First-principles data

When 2H-WS2 is calculated with optB86b-vdW, the conduction-band effective mass is 0.54 m_e.
We ran PBE+D3(BJ) on WSTe in P-6m2 and found that its crystallographic density Dx is 9.304 g/cm³, its mean nearest-neighbour distance is 2.569 Å, its length of lattice vector a is 3.308 Å, its c-axis lattice parameter is 12.94 Å and its average distance from the W site to its 6 nearest neighbors is 2.569 Å.
We ran r²SCAN on Hf2ZrTaSi4 in Pmm2 and found that its volume is 17.3 Å^3/atom.
Experiment gives Mn3O4 (I41/amd) at ambient pressure a volume of 11.21 Å³/atom (diffraction). When Mn3O4 in Fd-3m (pressure: 8 GPa) is calculated with SevenNet-l3i5 (machine-learned potential), the volume is 10.8 Å^3/atom.